Simulation summary

- rhombohedral MoTa4 [R-3m], under uniaxial strain of +1.5% in the [11-20] direction: EAM (force field) average volume per atom 17.6 Å³/atom
- orthorhombic GeO4Ti [Cmmm], under uniaxial strain of +0.75% in the [001] direction: BLYP average volume per atom 10.7 Å³/atom
- rhombohedral HgPb2S5Sn2 [R-3m]: r²SCAN average volume per atom 24.6 Å³/atom
- orthorhombic CdSe3Sr2 [Immm]: HSE average volume per atom 28.2 Å³/atom
- monoclinic KO2SrTl [C2/m]: rVV10 average volume per atom 21.3 Å³/atom
- hexagonal NTa [P-62m], at a pressure of 2 GPa: GGA-PBEsol average volume per atom 11.1 Å³/atom; vs experiment: NTa (P-62m) at ambient pressure: volume = 11.34 Å³/atom (diffraction)
- tetragonal HgTe [P42/mnm]: GGA-PBEsol average volume per atom 36.5 Å³/atom; vs experiment: HgTe (F-43m): volume = 34.01 Å³/atom (diffraction)
- Pb3CdS4 [C2/m]: HSE average volume per atom 25.0 Å³/atom